Computed values

* hexagonal ZnTe in P6_3mc: rev-vdW-DF2 volume per atom 29.6 Å³ per atom [observed: volume 27.59 Å³/atom (diffraction)]
* BeCd3Te4 (beryllium cadmium telluride) in P3m1: r2SCAN volumetric mass density 5.544 g/cm3, average nearest-neighbour interatomic distance 2.695 Å, lattice constant a 4.460 Å, unit-cell parameter c 14.89 Å, average Be-site bond length (4 nearest neighbors) 2.612 Å
* intermetallic Pd2Cu3In3 in P-62m, with the lattice vectors of Pd2Au3In3: PBEsol (remark: without LO-TO splitting) highest optical phonon frequency at Γ 162 cm⁻¹
* La2YLuO6 (lanthanum yttrium lutetium oxide) in P2_1/c: PBEsol elastic Debye temperature θD 415.3 K
* VN2F4 in P-1: PBEsol (remark: doubtful) conduction-band effective mass 8.91 m_0
* Pb2MgSnTe4 (lead magnesium tin telluride) in R3m, -2% (11-20) biaxial strain: LDA strain energy Es 7.256 meV per atom, average in-plane normal stress (+ tensile, − compressive) -1.968 GPa
* KLi2VO4 (potassium lithium vanadium oxide) in I-42m: SevenNet-l3i5 (machine-learned potential) (remark: without LO-TO splitting) highest optical phonon frequency at Γ 794 cm⁻¹
* ScPtNiZn in I-4m2: HSE06 lowest optical-branch frequency at the BZ center (negative for an imaginary mode) 132.0 cm⁻¹
* ordered Sc0.6Ga0.4N in R-3m: r²SCAN+rVV10 E_f -1.44 eV per atom
* SnBr4 in P-43m: HSE06+D3 calculated band gap Eg 3.64 eV
* AlN (aluminum nitride), uniaxially strained by -0.5% along [0001]: LDA volume per atom 10.2 Å³ per atom [observed: unstrained AlN (P63mc): volume 10.43 Å³/atom (diffraction)]
* ZrVGa in I4/mmm: HSE06 (remark: without LO-TO splitting) highest optical phonon frequency at Γ 268 cm⁻¹